Computed values

CoTi2O5 in Cmcm was studied in r²SCAN+rVV10, where its volume equals 11 Å³/atom.
Within r²SCAN, sanmartinite (WZnO₄) is found to have a volume of 11 Å³/atom. Experimentally, it has a volume of 11.07 Å³/atom (293 K, diffraction).
AlMg₃La₂ in R3̄m was studied in r²SCAN, where its volume equals 26 Å³/atom.
Sr7NbSi2N9 in P21/m was studied in r²SCAN, where its volume equals 16 Å³/atom.
Within r²SCAN+rVV10, RbLiSb2O6 in P-1 is found to have a volume of 14 Å³/atom.
Re₂Mo₂LaSi₂ in Cmmm was studied in r²SCAN, where its volume equals 18 Å³/atom.
Ba₃Ge₇S₁₇ in P1 was studied in HSEsol, where its volume equals 24 Å³/atom.
Within r²SCAN, Mo₇V₃Al₂O₁₈ in P1 is found to have a volume of 10 Å³/atom.
LiFeF4 in Pnc2 was studied in r²SCAN, where its volume equals 11 Å³/atom.
Within r²SCAN, PdLaSi in I4₁md is found to have a volume of 22 Å³/atom.
V₅Li₂F₁₂ in R3̄ was studied in r²SCAN+rVV10, where its volume equals 11 Å³/atom.
ReNbO₅Cl₂ in P1 was studied in r²SCAN+rVV10, where its volume equals 20 Å³/atom.
CrNi₂Cl₆ in Pnnm was studied in r²SCAN+U+rVV10, where its volume equals 20 Å³/atom.
Within r²SCAN+rVV10, orthorhombic Bi₂SiO₅ in Cmc2₁ is found to have a volume of 14 Å³/atom.
Within r²SCAN, VCoPt in Imm2 (no spin) is found to have a volume of 13 Å³/atom.
Within r²SCAN+rVV10, SnTlF₃ in Cmcm is found to have a volume of 19 Å³/atom.
Within r²SCAN, AuAgF₆ in R3̄m is found to have a volume of 13 Å³/atom.
Within GGA-PBE, Li7Sn in Im-3m is found to have a volume of 19 Å³/atom.
Within rev-vdW-DF2, Ta₃I₇ in Cmce is found to have a volume of 34 Å³/atom. Measurements on it find a volume of 34.08 Å³/atom (diffraction).
Mn₂CaB₆ in Immm was studied in GGA-PBE, where its volume equals 9 Å³/atom.
Within r²SCAN+rVV10, BeB7 in Ima2 is found to have a volume of 7 Å³/atom.
GaRbF₄ in P4/mbm was studied in HSEsol, where its volume equals 15 Å³/atom.
Within r²SCAN, MnReV₂ in Fm3̄m is found to have a volume of 13 Å³/atom.
Within r²SCAN+U, CaMnO2 in I41/amd is found to have a volume of 12 Å³/atom.